Computed values

Ru2GdSi2 in No. 139 by PBEsol -> DOS within ~0.4 eV of E_F 0.543 states/eV per atom, spin polarisation near the Fermi level -8.08 %, largest single-site spin moment (m_max) 7.021 μB [observed: ordered moment 6.98 μB (for Gd, at 5 K, by neutron diffraction, on a powder)]
(001) PdSrSi surface in No. 198, slab thickness = 9.7 Å by SCAN+rVV10 -> work function 3.3 eV